hexagonal CdSe, +0.75% biaxial strain in the (0001) plane by vdW-DF-C09 => volume 28 Å³/atom; vs measured: unstrained CdSe (P63mc): volume = 28.05 Å³/atom (diffraction)
orthorhombic LiO4Cl (space group Cmcm, #63) by MACE-MPA-0 (machine-learned potential) => energy of formation -0.7 eV/atom; vs measured: LiO4Cl (Pnma): formation enthalpy = -92 kcal/mol
trigonal Be2Zn2SeSTe2 (space group P3m1, #156) by revPBE => mean electron mass 0.28 m_e
monoclinic ordered Sc0.75Al0.25N (space group Pm, #6), -2% biaxial strain in the (010) plane by DFT-HSE06 (remark: doubtful: it includes the strain energy of another functional's geometry) => energy relative to the unstrained cell 2.915 meV/atom